| crystal | symmetry | case | lab value | method | remark | result |
|---|---|---|---|---|---|---|
| HfMn₆Sn₆ | P6/mmm, No. 191 | +1.5% biaxial strain parallel to (0001), zero out-of-plane strain | - | PBE | - | average nearest-neighbor distance ⟨dNN⟩ 2.761 Å; shortest bond length from Mn to its first coordination sphere 2.722 Å; longest Mn–neighbour distance in the first coordination sphere 2.830 Å |
| clausthalite (PbSe) | - | - | bulk modulus = 54 GPa (cubic, from single-crystal elastic constants) | LDA | - | bulk elastic modulus 60 GPa |
| Sc₃InGa₂N₆ | C2/m, No. 12 | C2/m atomic arrangement with 40% mixed pairs | - | PET-OMAD-S (machine-learned potential) | - | energy relative to the ordered C2 structure -15.52 meV/atom |
| rutile TiO2 | P42/mnm | +2.25% biaxial strain in the (001) plane, other dimensions held | - | MACE-MPA-0 (machine-learned potential) | - | wavenumber of the lowest-lying optical phonon at the Brillouin zone centre (negative if imaginary) -166.5 cm⁻¹ |
| HfSnS₄ | P3m1, No. 156 | +2% biaxial strain parallel to (0001), zero out-of-plane strain | - | GW (G₀W₀@LDA) | - | theoretical lowest direct bandgap 2.655 eV |
| Cd3Hg2Se5 | I-4m2 | -3.6% biaxial strain in the (110) plane | - | PET-OMat-S (machine-learned potential) | - | V/N 30 Å3/atom |
| B20 NiSi | - | - | - | PBEsol | - | N(E) within ~0.2 eV of EF 0.349 states/eV per atom |
| ordered MoSe₀.₅S₁.₅ | - | two-dimensional structure | - | LDA | - | formation energy from the elements -1.0 eV atom⁻¹ |
| Li₂TaAsO₆ | R3, No. 146 | - | - | PBEsol | - | electron band mass 0.72 m_e |
| Cd4HgS5 | Imm2 | +1% biaxial strain in the (001) plane | - | PBEsol | - | harmonic average of the effective mass of holes over crystal directions 0.204 m_e; energy relative to the unstrained structure 0.716 meV/atom; average in-plane stress (tensile positive) 0.459 GPa |
| GaAlP2 | R3m | - | - | PBE+D3(BJ) | - | electron band mass 0.39 m_e |
| LaAlSc₂O₆ | P4/mmm, No. 123 | - | - | r2SCAN | - | D_calc 4.503 g/cm³; average nearest-neighbor distance ⟨dNN⟩ 2.166 Å; cell length a 4.019 Å; unit-cell parameter c 8.029 Å; average of the 12 shortest interatomic distances from the Al site 2.851 Å |
| BiSb₅Te₉ | - | two-dimensional structure, uniaxial strain of +2% in the sheet plane, transverse to the shortest primitive vector | - | PBE | - | electron affinity 4.5 eV |
| Fe₂PdNi | P4/mmm, No. 123 | +3% biaxial strain parallel to (001), zero out-of-plane strain | - | PBEsol | - | average nearest-neighbor distance ⟨dNN⟩ 2.616 Å; shortest bond length from Fe to its first coordination sphere 2.616 Å; longest Fe–neighbour distance in the first coordination sphere 2.633 Å |
| Te₂MoO₉ | P4/mmm, No. 123 | - | - | PET-MAD-S 1.6 (machine-learned potential) | - | G_Hill 128.9 GPa; Hill-averaged Young's modulus 315.0 GPa; C11 555.0 GPa; C12 4.93 GPa; C13 7.60 GPa; C33 550.8 GPa |
| Ga4PBiSb2 | I-4 | - | - | PET-OMat-S (machine-learned potential) | - | V/N 28 Å3/atom |
| Sc₂AlInN₄ | Pmmm, No. 47 | - | - | PET-OMat-S (machine-learned potential) | - | V/N 11 Å3/atom |
| Co₃NiSi₈ | Cmmm, No. 65 | - | - | LAK | - | N(E) within ~0.4 eV of EF 0.240 states/eV per atom |
| PbZn2SeTe2 | Cm | - | - | HSE06@PBE | - | theoretical lowest direct bandgap 1.383 eV |
| Pb₂HfSnO₆ | P4/mmm, No. 123 | - | - | PBEsol | doubtful: it includes the strain energy of another functional's geometry | formation energy from the elements -2.1 eV atom⁻¹ |
| MnFe2Ni9 | Cmmm | +1.5% biaxial strain in the (100) plane | - | PBE | - | net spin moment 1.2 μ_B/atom |
| ordered GaP₀.₅Sb₀.₅ | P3m1, No. 156 | - | - | PBEsol | doubtful | N(E) within ~0.2 eV of EF 0.053 states/eV per atom |
| MoV₃O₈ | Cm, No. 8 | external pressure of 9 GPa | - | r2SCAN | - | theoretical band gap 0.0 eV |
| Cd4SeTe3 | P3m1 | -2% biaxial strain in the (0001) plane | - | r2SCAN | - | cell length a 4.470 Å; unit-cell parameter c 15.18 Å; D_calc 5.763 g/cm³; average nearest-neighbor distance ⟨dNN⟩ 2.750 Å; shortest bond length from Se to its first coordination sphere 2.654 Å; longest Se–neighbour distance in the first coordination sphere 2.703 Å |
| Sr₂TiSnO₆ | Pmm2, No. 25 | external pressure of 5 GPa | - | PBEsol | doubtful | electron band mass 0.84 m_e |
| La₂FeAlO₆ | Fm-3m, No. 225 | external pressure of 2.5 GPa | - | r²SCAN+rVV10 | - | max. atomic spin moment ms 3.890 μB |
| CdSnS3 | R3m | +3% uniaxial strain along [1-100], other dimensions held | - | PBE+D3(BJ) | - | N(E) within ~0.2 eV of EF 0.207 states/eV per atom; energy relative to the unstrained structure 3.814 meV/atom; axial stress under uniaxial loading (tensile positive) 2.163 GPa |
| B₂NSb | P-6m2, No. 187 | - | - | rev-vdW-DF2 | - | D_calc 4.185 g/cm³; average nearest-neighbor distance ⟨dNN⟩ 1.934 Å; cell length a 3.349 Å; average of the 3 shortest interatomic distances from the Sb site 1.934 Å |
| wurtzite CdSe | - | -1% uniaxial strain parallel to [0001] | unstrained CdSe (P63mc): band gap = 1.7 eV (300 K) | PBEsol0 | - | theoretical lowest direct bandgap 1.960 eV |
| WSe₂ | - | two-dimensional structure | - | HSE06@PBE | - | electron affinity 3.2 eV |
| BaMnCu₂ | P4/mmm, No. 123 | - | - | PBE | doubtful: it includes the strain energy of another functional's geometry | formation energy from the elements 0.3 eV atom⁻¹ |
| K₂Zn₆O₇ | P4₂/mnm, No. 136 | biaxially strained by -0.8% in the (001) plane | unstrained K2Zn6O7 (P42nm): volume = 13.20 Å³/atom (diffraction) | r2SCAN | - | V/N 13 Å3/atom |